First-principles data

Compound & Symmetry & Functional & Volume [Å³ per atom] & measured \\
\hline
magnesium telluride & R-3m & r2SCAN+rVV10 & 33.1 & MgTe (P63mc): volume 33.00 Å³/atom (diffraction) \\
α-copper indium diselenide & - & r2SCAN+SOC & 24.6 & volume 24.30 Å³/atom (293 K, diffraction) \\
Rb2BaPtO4 & #119 & r²SCAN & 18.6 & - \\
cadmium silicon phosphide & I-42d & r²SCAN & 21.2 & - \\
ordered Ga$_{0.2}$Al$_{0.8}$As & I-4 & r²SCAN & 22.9 & - \\
tricopper silicide & P4/mmm & r²SCAN & 11.6 & - \\
Ge$_{3}$C & R3m & PET-OMAD-S (machine-learned potential) & 16.9 & - \\
Mg-In-Bi compound Mg$_{2}$InBi & P4/mmm & LDA & 24.0 & - \\